Simulation summary

2H delafossite copper aluminum oxide by LDA (remark: doubtful: it includes the strain energy of another functional's geometry) -> formation energy -2.3 eV/atom
Sc2O2Te [I4/mmm], +2% uniaxial strain along [001] by PBEsol -> V/N 16 Å³ per atom
Ba3B2As4 [P212121], +2% biaxial strain in the (010) plane, other dimensions held by PBEsol -> calculated electronic band gap 1.5 eV
HfSn2SiO8 [P2/m] by PW91 (remark: doubtful: it includes the strain energy of another functional's geometry) -> formation energy -2.3 eV/atom
CaMgF4 [Cmmm], +2.4% uniaxial strain along [100] by TPSS -> calculated smallest direct gap 7.155 eV
InAlNSb [Cm], +1% biaxial strain in the (010) plane by PET-MAD-S 1.6 (machine-learned potential) -> V/N 20 Å³ per atom
strontium hexaboride [Pm-3m], -2.4% uniaxial strain along [110] by AM05 (remark: without LO-TO splitting) -> highest-frequency Γ mode without LO–TO splitting 1252 cm^-1
nickel vanadium antimonide (Ni3V2Sb4) [P63/mmc] by PBE -> net magnetization 0.0 Bohr magnetons per atom
Cu2CdSnO4 [P-3m1], -3% uniaxial strain along [1-100] by PBE -> N(E) within ~0.2 eV of EF 0.603 states/eV per atom, highest spin magnetic moment among all atomic sites 0.000 μB
ordered InGa0.5Al0.5O3 [P-6m2], -2.25% biaxial strain in the (0001) plane by PBEsol -> V/N 11 Å³ per atom
Cd3S2Se [I-4m2] by PBEsol -> length of lattice vector a 4.189 Å, lattice constant c 17.73 Å, ρ_calc 5.127 g cm⁻³, average nearest-neighbor distance 2.549 Å
Sb2SSeTe [R3m], -2.25% biaxial strain in the (0001) plane by PET-MAD-S 1.6+D3(BJ) (machine-learned potential) -> lowest optical phonon frequency at Γ (imaginary shown as negative) 43.75 cm^-1
potassium yttrium platinum antimonide (KYPt2Sb2) [Pmm2] by PET-MAD-S 1.6 (machine-learned potential) -> V/N 24 Å³ per atom
Na2NbNO6 [R32] by HSE06@PBE -> calculated smallest direct gap 4.002 eV
3R-tungsten disulfide, at 0.5 GPa by optB88-vdW -> lowest optical phonon frequency at Γ (imaginary shown as negative) 287.3 cm^-1
barium scandium tantalum oxide (Ba2ScTaO6) [Pmm2], +1.5% uniaxial strain along [100] by B3LYP -> calculated electronic band gap 2.9 eV [observed: unstrained Ba2ScTaO6 (Fm-3m): band gap 4.66 eV (powder, diffuse reflectance)]
niobium vanadium sulfide (Nb3VS8) [Pmm2] by LDA (remark: doubtful: it includes the strain energy of another functional's geometry) -> formation energy -1.1 eV/atom
lead titanium tin oxide (Pb2TiSnO6) [P4/mmm], at 6 GPa by PBE (remark: doubtful) -> electron effective mass m* 0.74 m₀
Ba2CaOsO6 [Fm-3m], +1% biaxial strain in the (111) plane by WC (remark: not the ground state) -> net magnetization 0.2 Bohr magnetons per atom
intermetallic La4InSnPb4 [P4/m] by SevenNet-0 (machine-learned potential) -> formation energy -0.6 eV/atom
intermetallic IrCo2Ni [P21/m] by PBE (remark: doubtful: it includes the strain energy of another functional's geometry) -> formation energy 0.1 eV/atom
PtCu5 [P2/m] by LDA (VWN) -> N(E) within ~0.2 eV of EF 0.320 states/eV per atom
ordered Hf0.5Zr0.5N [P4/mmm] by PBE -> V/N 12 Å³ per atom
Fe7W [Im-3m], +1.5% shear strain between [110] and [001] by LDA -> net magnetization 1.7 Bohr magnetons per atom